{"compound": "hexagonal LaCrGe₃", "space_group": "P6₃/mmc", "expt.": "ordered moment 1.4 μB (hexagonal perovskite, for Cr, 5 K, neutron powder diffraction), saturation moment per atom 0.25 μB (hexagonal)", "method": "DFT-PBE", "largest atomic moment [μB]": 1.45, "magnetisation [T]": 0.15, "size of the spin polarisation at Fermi level [%]": 63, "lead of parallel spins over the best other order [meV per magnetic atom]": 5.1}
{"compound": "Ruddlesden-Popper Sr₃Fe₂O₆", "space_group": "I4/mmm", "method": "DFT-HSE06", "largest atomic moment [μB]": 3.76, "magnetisation [T]": 0.00, "lead of parallel spins over the best other order [meV per magnetic atom]": -191}
{"compound": "orthorhombic La₂GaGe₂", "space_group": "Immm", "method": "DFT-r2SCAN", "largest atomic moment [μB]": 0.06, "magnetisation [T]": 0.03, "size of the spin polarisation at Fermi level [%]": 22, "lead of parallel spins over the best other order [meV per magnetic atom]": 2}
{"compound": "orthorhombic YUSe₅", "space_group": "Pmmn", "method": "DFT-r2SCAN", "remark": "the magnetic order is undecided", "largest atomic moment [μB]": 1.91, "magnetisation [T]": 0.14, "size of the spin polarisation at Fermi level [%]": 34, "lead of parallel spins over the best other order [meV per magnetic atom]": 2}
{"compound": "monoclinic Ba₂CoO₄", "space_group": "C2/m", "expt.": "Ba2CoO4 (monoclinic, P21/c): ordered moment 2.69 μB (single crystal, for Co, 5 K, single-crystal neutron diffraction)", "method": "DFT-r2SCAN", "largest atomic moment [μB]": 2.92, "magnetisation [T]": 0.00, "lead of parallel spins over the best other order [meV per magnetic atom]": -23}
{"compound": "Mn3W2Cl12", "space_group": "C2/m", "method": "r2SCAN+U+rVV10", "remark": "the magnetic order is undecided", "largest atomic moment [μB]": 4.49, "magnetisation [T]": 0.41, "lead of parallel spins over the best other order [meV per magnetic atom]": -125.2}
{"compound": "orthorhombic UB₄", "space_group": "Pmmm", "method": "DFT-PBE", "largest atomic moment [μB]": 1.75, "magnetisation [T]": 0.00, "size of the spin polarisation at Fermi level [%]": 0.0, "lead of parallel spins over the best other order [meV per magnetic atom]": -11}
{"compound": "Rb4ScCr2F12", "space_group": "I41md", "method": "DFT-HSE06", "largest atomic moment [μB]": 3.14, "magnetisation [T]": 0.00, "lead of parallel spins over the best other order [meV per magnetic atom]": -5}
{"compound": "CrF2", "space_group": "P21/c", "expt.": "ordered moment 3.6 μB (for Cr, give or take 0.2, at 1.9 K, by neutron diffraction, on a powder)", "method": "DFT-r2SCAN", "largest atomic moment [μB]": 3.10, "magnetisation [T]": 1.19, "lead of parallel spins over the best other order [meV per magnetic atom]": 1.6}
{"compound": "triclinic Ag₃F₈", "space_group": "P1̄", "method": "DFT-HSE06", "largest atomic moment [μB]": 0.63, "magnetisation [T]": 0.00}
{"compound": "orthorhombic V₂SeBr₃", "space_group": "Ima2", "method": "r2SCAN+U", "remark": "the magnetic order is undecided", "largest atomic moment [μB]": 2.53, "magnetisation [T]": 0.38, "lead of parallel spins over the best other order [meV per magnetic atom]": 1}
{"compound": "CaMn3Ge4O12", "space_group": "Im-3", "method": "DFT-r2SCAN", "largest atomic moment [μB]": 4.16, "magnetisation [T]": 0.00, "lead of parallel spins over the best other order [meV per magnetic atom]": -6}
{"compound": "La4Fe3O12", "space_group": "P-1", "method": "r2SCAN+U", "largest atomic moment [μB]": 3.53, "magnetisation [T]": 0.59, "lead of parallel spins over the best other order [meV per magnetic atom]": 5}
{"compound": "cubic K₂HgMnF₆", "space_group": "Fm3̄m", "method": "DFT-r2SCAN", "largest atomic moment [μB]": 4.05, "magnetisation [T]": 0.00, "lead of parallel spins over the best other order [meV per magnetic atom]": -42}
{"compound": "tetragonal AgPd₂F₆", "space_group": "P4₂/mnm", "method": "DFT-r2SCAN", "largest atomic moment [μB]": 1.30, "magnetisation [T]": 0.09, "size of the spin polarisation at Fermi level [%]": 100, "lead of parallel spins over the best other order [meV per magnetic atom]": -68.3}
{"compound": "Fe4O5F", "space_group": "P1", "method": "r2SCAN+U", "largest atomic moment [μB]": 3.87, "magnetisation [T]": 0.11, "lead of parallel spins over the best other order [meV per magnetic atom]": -194}